formula & symmetry & method & calculated direct gap E$_{g}$^dir [eV] & lab value \\
\hline
ThOS & P4/nmm, tetragonal & B3LYP & 2.66 & optical gap 2.22 eV (at an unstated temperature, by optical absorption, on a single crystal) \\